First-principles data

## ScAs (space group Fm-3m), cell parameters taken from ScSb
PET-OMAD-S (machine-learned potential) results
bulk modulus: 37 GPa

## PdCd2 (space group I4/mcm)
SevenNet-0 (machine-learned potential) results
bulk modulus: 63 GPa

## SnSi3 (space group P-4m2)
GFN1-xTB (tight binding) results
bulk modulus: 80 GPa

## Hf3Co4Ni2Si6 (space group Fmmm)
PET-OMat-S (machine-learned potential) results
bulk modulus: 181 GPa

## ZrSSe (space group P3m1)
PBE+D3(BJ) results
bulk modulus: 38 GPa

## RuCu (space group Pm-3m), cell parameters taken from RuAl
LDA results
remark: doubtful
bulk modulus: 191 GPa

## B1 InN
rev-vdW-DF2 results
bulk modulus: 159 GPa
measured: bulk modulus 170 GPa

## RuCo2NiSi4 (space group R-3m)
MACE-MPA-0 (machine-learned potential) results
bulk modulus: 236 GPa

## SnSi5C6 (space group P3m1)
GFN1-xTB (tight binding) results
bulk modulus: 200 GPa

## TaMoC2 (space group P4/mmm)
MACE-MPA-0 (machine-learned potential) results
bulk modulus: 383 GPa

## cinnabar HgTe (space group P3121)
PBEsol results
bulk modulus: 32 GPa
measured: HgTe (zincblende, F-43m): bulk modulus 47.5 GPa (low-temperature limit)

## KLaHf2O6 (space group P4/mmm)
SevenNet-0 (machine-learned potential) results
bulk modulus: 168 GPa